DFT results

[DD-r2SCANH] LiScP₂O₇ (P2₁, no. 4): theoretical band gap = 9.68 eV
[HSE] Na₄WO₅ (P1̄, no. 2): theoretical band gap = 5.11 eV
[r2SCAN+rVV10] EuTe₂ (P4/nmm, no. 129): theoretical band gap = 0.00 eV
[r2SCAN+rVV10] ScGe₂Cl₆F (P6̄m2, no. 187): theoretical band gap = 0.72 eV
[r²SCAN] Th2Au (I4/mcm): theoretical band gap = 0.00 eV; vs measured: band gap 0 eV (a metal, no gap)
[DD-r2SCANH with spin-orbit coupling] InNbO₄ (P2/c, no. 13): theoretical band gap = 5.55 eV
[DD-r2SCANH with spin-orbit coupling] KCuS (Pnma, no. 62): theoretical band gap = 3.71 eV
[HSE] PbCuScS3 (Cmcm): theoretical band gap = 2.05 eV
[r²SCAN] K₄CuO₂I (Cmmm, no. 65): theoretical band gap = 0.72 eV
[rev-vdW-DF2] LiBiTe2 (P-3m1): theoretical band gap = 0.92 eV
[DD-r2SCANH with spin-orbit coupling] Ta₂O₃F₄ (P4/m, no. 83): theoretical band gap = 6.81 eV
[HSE] Li2CdSnS4 (I-42m): theoretical band gap = 2.99 eV; vs measured: Li2CdSnS4 (Pmn21): optical gap 3.26 eV (diffuse-reflectance spectroscopy)
[an optimally tuned hybrid with spin-orbit coupling] SrZnSnSe₄ (I222, no. 23): theoretical band gap = 2.88 eV; vs measured: SrZnSnSe4 (orthorhombic): band gap 1.82 eV
[r²SCAN] RbBiTi2O6 (Amm2): theoretical band gap = 3.21 eV
[HSE] Ag₂TaNbO₆ (C2/m, no. 12): theoretical band gap = 3.22 eV
[HSE] Sb₂O₂(SO₄) (C2, no. 5): theoretical band gap = 4.98 eV
[r2SCAN+rVV10] RbIn₃ (P4/nmm, no. 129): theoretical band gap = 0.00 eV
[r²SCAN] Ca₂SF₂ (P3̄m1, no. 164): theoretical band gap = 4.04 eV
[r²SCAN] YCu₂Al (Fm3̄m, no. 225): theoretical band gap = 0.00 eV
[HSE] CsCoTi2O6 (C2/m): theoretical band gap = 4.16 eV
[G0W0 with spin-orbit coupling] CsLi(NH₂)₂ (P6₂22, no. 180): theoretical band gap = 5.22 eV
[HSE] Rb2NiF6 (Fm-3m): theoretical band gap = 4.68 eV
[r2SCAN+rVV10] Sb2O3 (P21): theoretical band gap = 3.15 eV; vs measured: Sb2O3 (senarmontite, Fd-3m): band gap 4.2 eV
[HSE] Li2ThN2 (P-3m1): theoretical band gap = 3.27 eV
[r²SCAN] BeCO3 (Cmc21): theoretical band gap = 4.70 eV
[r2SCAN+rVV10] LiCaGe₂ (Pnma, no. 62): theoretical band gap = 0.00 eV
[DD-r2SCANH with spin-orbit coupling] BaCd₂P₂ (P3̄m1, no. 164): theoretical band gap = 1.57 eV; vs measured: band gap 1.46 eV (powder, photoluminescence)
[HSE] Ca₂PbMoO₆ (R3, no. 146): theoretical band gap = 3.03 eV
[r²SCAN] chalcopyrite CdGeAs2 (I-42d): theoretical band gap = 0.10 eV; vs measured: band gap 0.57 eV
[GGA-PBEsol] TiIrSn₄ (P4/nbm, no. 125): theoretical band gap = 0.00 eV
[HSE] LuHfO3F (P-1): theoretical band gap = 6.25 eV
[HSE] Ba2LaBiO6 (C2/m): theoretical band gap = 3.66 eV; vs measured: band gap 1.6 eV (optical absorption)